Calculated properties

| compound | symmetry | method | E_f [eV per atom] | expt. |
|---|---|---|---|---|
| MoZn2SiN4 | No. 1 | r²SCAN | -0.53 | - |
| TiCdN2 | No. 141 | r²SCAN | -0.60 | - |
| GeW2O7 | No. 62 | r2SCAN+U+rVV10 | -1.97 | - |
| AgInO5As | No. 2 | r2SCAN+rVV10 | -1.24 | - |
| Ga5C | No. 2 | r²SCAN | 0.06 | - |
| VRu2O5 | No. 6 | r2SCAN+U | -1.58 | - |
| Cs2AuBi | P21/m | r²SCAN | -0.54 | - |
| HfNiAs2 | Pnma | r2SCAN+rVV10 | -0.68 | - |
| Hf2O3Se | No. 2 | r2SCAN+rVV10 | -3.21 | - |
| Mn3DySi | No. 129 | r²SCAN | -0.36 | - |
| GaCuSi2 | No. 12 | r²SCAN | 0.01 | - |
| Al3NiCo | No. 116 | r²SCAN | -0.33 | - |
| GaAu3BaS4 | No. 20 | r²SCAN | -0.83 | - |
| Nb2HfO7 | No. 8 | r2SCAN+rVV10 | -3.15 | - |
| BeSrRb2H6 | No. 4 | r²SCAN | -0.42 | - |
| MoSnN2 | No. 29 | r2SCAN+rVV10 | -0.34 | - |
| GeV3OS4 | No. 2 | r2SCAN+rVV10 | -1.24 | - |
| Cu8Si | No. 225 | r²SCAN | -0.01 | - |
| Ga3Sc2N5 | No. 31 | r²SCAN | -1.20 | - |
| Ag2WMg | No. 129 | r²SCAN | -0.06 | - |
| AgNOF4 | No. 87 | r²SCAN | -0.93 | - |
| MnTiSc3P5 | No. 156 | r2SCAN+rVV10 | -1.30 | - |
| Ni2PtF6 | P42/mnm | r2SCAN+U | -1.81 | - |
| Al2Ni2CoFe | No. 164 | r²SCAN | -0.44 | - |
| ZrSrBaO4 | No. 8 | r²SCAN | -3.39 | - |
| Co2TiIn | Pmma | r²SCAN | -0.10 | - |
| Mn6Nb6Ge3SiBAs | No. 143 | r²SCAN | -0.49 | - |
| Ga3FeO6 | No. 187 | PBE0 | -1.81 | - |
| Mg3O2Se | No. 123 | r2SCAN+rVV10 | -2.45 | - |
| antifluorite distrontium silicide | - | r²SCAN | -0.46 | Sr2Si (Pnma): formation enthalpy -119.1 kJ/mol (powder, 298 K, Knudsen effusion mass spectrometry and weight loss) |
| Mg9N2Te6 | No. 217 | r2SCAN+rVV10 | -0.77 | - |
| PdCu4O5 | No. 15 | HSE | -0.69 | - |